First-principles data

Compound	Space group	Case	Method	Remark	Result	experiment
WMo2VS8	P3m1	+3% biaxial strain in the (0001) plane	PBE+D3(BJ)	-	average volume per atom 18 Å³/atom	-
wurtzite aluminum nitride	P63mc	-1.6% biaxial strain in the (10-10) plane	MEAM (force field)	-	average volume per atom 10 Å³/atom	unstrained AlN (P63mc): volume = 10.43 Å³/atom (diffraction)
Mg2CrWO8	Amm2	-	DFT (PBE)	doubtful	conduction-band effective mass 3.51 m0	-
rhombohedral Sb	R-3m	-1% biaxial strain in the (0001) plane	DFT (PBE)	-	E_strained − E_unstrained 1.842 meV atom⁻¹; average in-plane normal stress (+ tensile, − compressive) -0.865 GPa	-
Ta2MoVC4	C2/m	-1% biaxial strain in the (001) plane	r2SCAN meta-GGA	-	unit cell dimension a 10.07 Å; b lattice parameter 3.071 Å; c-axis length 5.420 Å; theoretical density 11.21 g/cm3; average nearest-neighbor distance 2.151 Å; minimum first-shell distance around C 2.126 Å	-
Hf4S5Se2Te	Cm	-	DFT (PBE)	-	calculated electronic band gap 0.0 eV	-
W2MoReS8	Imm2	-3.6% uniaxial strain along [100]	r2SCAN meta-GGA	-	density of states within about 0.4 eV of the Fermi energy 0.196 states/eV per atom	-
thorium titanate (ThTi2O6)	C2/c	-0.5% uniaxial strain along [010]	HSE06 hybrid DFT	-	calculated smallest valence-to-conduction band gap at the same k-point 5.056 eV	-
ReSSe	P63mc	on the lattice of WSSe	PBE+D3(BJ)	-	density of states within about 0.2 eV of the Fermi energy 0.897 states/eV per atom	-
B3P2Sb	Cmc21	-	HSE06 hybrid DFT	-	calculated smallest valence-to-conduction band gap at the same k-point 1.258 eV	-
Ga3Al3As5Sb	P3m1	+3% biaxial strain in the (10-10) plane	GFN1-xTB (tight binding)	-	E_strained − E_unstrained 13.33 meV atom⁻¹; average in-plane normal stress (+ tensile, − compressive) 2.965 GPa	-
MnCuCd2	P4/mmm	-2.4% biaxial strain in the (001) plane	DFT (PBEsol)	-	density of states within about 0.2 eV of the Fermi energy 0.655 states/eV per atom; spin polarization ratio near the Fermi energy -50.20 %; highest spin moment of any atom 3.773 μ_B	-
WMo2ReS8	P3m1	+2.4% biaxial strain in the (0001) plane	PBE+D3(BJ)	-	strain along the (0001) plane normal -0.989 %	-
In3GaP2As2	Cm	-	DFT (PBE)	-	average volume per atom 26 Å³/atom	-
tin(II) sulfide (SnS)	Pnma	-	DFT (PBEsol)	without LO-TO splitting	top zone-centre optical mode 275 cm⁻¹	-
Ge2CO2	-	sheet, -1.5% biaxial strain in its plane	PBE+D3(BJ)	-	conduction band minimum below the vacuum level 5.7 eV	-